C1 Mg1 Ni3 (#221) by r2SCAN+rVV10 => volume 11 Å³ per atom
orthorhombic SiSe2 by AM05 (remark: it relaxed far from the starting structure) => volume 112 Å³ per atom; vs measured: volume 28.28 Å³/atom (diffraction)